Formation energy, by material and method

### NiSe2 (Pa-3)
| source | value | notes |
|---|---|---|
| r2SCAN+rVV10 | -0.282 eV/atom | calculated |
| rVV10 | -0.211 eV/atom | calculated |
| measured | -108.9 kJ/mol, or -0.3762 eV/atom | formation enthalpy, 298 K, quoted from Gmelin's Handbook of Inorganic Chemistry |
| measured | -109 kJ/mol, or -0.376 eV per atom | formation enthalpy, give or take 0.044, at 298 K |

### marcasite-type OsP2 (Pnnm)
| source | value | notes |
|---|---|---|
| r2SCAN | -0.607 eV/atom | calculated |
| HSE06 | -0.694 eV/atom | calculated |
| PBEsol | -0.6 eV/atom | calculated |
| LDA | -0.619 eV/atom | calculated |
| r2SCAN+D4 | -0.635 eV/atom | calculated |
| OFR2 | -0.559 eV/atom | calculated |
| PBE0 | -0.709 eV/atom | calculated |
| BLYP | -0.423 eV/atom | calculated |
| measured | -31.5 kcal/mol, or -0.455 eV/atom | formation enthalpy, 298 K |

### CdCl2-type NiI2
| source | value | notes |
|---|---|---|
| r2SCAN+D4 | -0.338 eV/atom | calculated |
| vdW-DF2 | -0.178 eV/atom | calculated |
| PBE0 | -0.638 eV/atom | calculated |
| PBEsol | -0.113 eV/atom | calculated |
| HSE06 | -0.626 eV/atom | calculated |
| LDA | -0.083 eV/atom | calculated |
| PBE | -0.13 eV/atom | calculated |
| BEEF-vdW, with its ensemble's spread | -0.144 eV/atom | calculated |
| measured | -86 kJ/mol, or -0.297 eV/atom | formation enthalpy, 298 K |
| measured | -22.4 kcal/mol, or -0.324 eV/atom | formation enthalpy, 298 K |
| measured | -96.65 kJ/mol, or -0.3339 eV/atom | formation enthalpy, 298 K |
| measured | -23 kcal/mol, or -0.332 eV/atom | formation enthalpy, CdCl2 type, 298 K |

### Tl2TiCl6 (Fm-3m)
| source | value | notes |
|---|---|---|
| PBE | -1.41 eV/atom | calculated |
| r2SCAN | -1.618 eV/atom | calculated |
| r2SCAN+rVV10 | -1.675 eV/atom | calculated |
| measured | -1330 kJ/mol, or -1.532 eV/atom | formation enthalpy |

### brannerite UTi2O6
| source | value | notes |
|---|---|---|
| MACE-MPA-0 (machine-learned potential) | -3.282 eV/atom | calculated |
| r2SCAN+rVV10 | -3.487 eV/atom | calculated |
| r2SCAN | -3.459 eV/atom | calculated |
| r2SCAN+U | -3.441 eV/atom | calculated |
| SevenNet-l3i5 (machine-learned potential) | -3.122 eV/atom | calculated |
| PBE | -3.106 eV/atom | calculated |
| PBEsol | -3.195 eV/atom | calculated |
| measured | -2978 kJ/mol, or -3.429 eV per atom | formation enthalpy, for the composition U₀.₉₇Ti₂.₀₃O₆, at 298 K, by oxide melt solution calorimetry |

### VS (P63/mmc)
| source | value | notes |
|---|---|---|
| r2SCAN+rVV10 | -1.338 eV/atom | calculated |
| r2SCAN | -1.319 eV/atom | calculated |
| measured | -188 kJ/mol, or -0.974 eV/atom | formation enthalpy, B8, 298 K |

### RbOH (P21/m)
| source | value | notes |
|---|---|---|
| r2SCAN | -1.392 eV/atom | calculated |
| r2SCAN+rVV10 | -1.434 eV/atom | calculated |
| measured | -418.8 kJ/mol, or -1.447 eV/atom | formation enthalpy, single crystal, 298 K |
| measured | -98.9 kcal/mol, or -1.43 eV/atom | formation enthalpy, 298 K |
| measured | -101.3 kcal/mol, or -1.464 eV/atom | formation enthalpy, 298 K |

### ThRu (Cmcm)
| source | value | notes |
|---|---|---|
| rev-vdW-DF2 | -0.51 eV/atom | calculated |
| PBE | -0.509 eV/atom | calculated |
| the RPA on formation and cohesion (on r2SCAN's orbitals) | -0.35 eV/atom | calculated |
| r2SCAN+rVV10 | -0.522 eV/atom | calculated |
| r2SCAN | -0.542 eV/atom | calculated |
| measured | -121.8 kJ/mol, or -0.6312 eV/atom | formation enthalpy, orthorhombic, 298 K |

### β-Be(OH)2
| source | value | notes |
|---|---|---|
| r2SCAN+D3 | -1.834 eV/atom | calculated |
| HSE06+D3 | -1.794 eV/atom | calculated |
| r2SCAN+rVV10 | -1.857 eV/atom | calculated |
| r2SCAN | -1.826 eV/atom | calculated |
| PBE | -1.715 eV/atom | calculated |
| measured | -902.5 kJ/mol, or -1.871 eV/atom | formation enthalpy, 298 K |

### ε-AuSn2
| source | value | notes |
|---|---|---|
| PBE | -0.14 eV/atom | calculated |
| PBEsol | -0.179 eV/atom | calculated |
| PET-OMat-S (machine-learned potential) | -0.134 eV/atom | calculated |
| r2SCAN+rVV10 | -0.107 eV/atom | calculated |
| r2SCAN | -0.088 eV/atom | calculated |
| MACE-MPA-0 (machine-learned potential) | -0.134 eV/atom | calculated |
| PET-OMAD-S (machine-learned potential) | -0.173 eV/atom | calculated |
| measured | -42.5 kJ/mol, or -0.147 eV per atom | formation enthalpy, by solution calorimetry |
| measured | -10.14 kcal/mol, or -0.1466 eV/atom | formation enthalpy, 298.15 K |
| measured | -42.61 kJ/mol, or -0.1472 eV/atom | formation enthalpy, solution calorimetry |

### Mo2C (Pbcn)
| source | value | notes |
|---|---|---|
| PET-OMATPES (a learned potential that was trained on r2SCAN), at its own relaxed structure and not DFT's | -0.137 eV/atom | calculated |
| PBE0 | -0.125 eV/atom | calculated |
| vdW-DF2 | -0.007 eV/atom | calculated |
| LDA | -0.203 eV/atom | calculated |
| PET-OMat (a learned potential that was trained on PBE), at its own relaxed structure and not DFT's | -0.149 eV/atom | calculated |
| r2SCAN | -0.133 eV/atom | calculated |
| PBEsol | -0.205 eV/atom | calculated |
| HSE06 | -0.132 eV/atom | calculated |
| measured | -52.3 kJ/mol, or -0.181 eV/atom | formation enthalpy, orthorhombic, 298 K |

### SnSe (Cmcm)
| source | value | notes |
|---|---|---|
| HSEsol | -0.436 eV/atom | calculated |
| PBE | -0.426 eV/atom | calculated |
| HSE06+D3 | -0.495 eV/atom | calculated |
| measured | -94.5 kJ/mol, or -0.49 eV/atom | formation enthalpy, β, 298 K |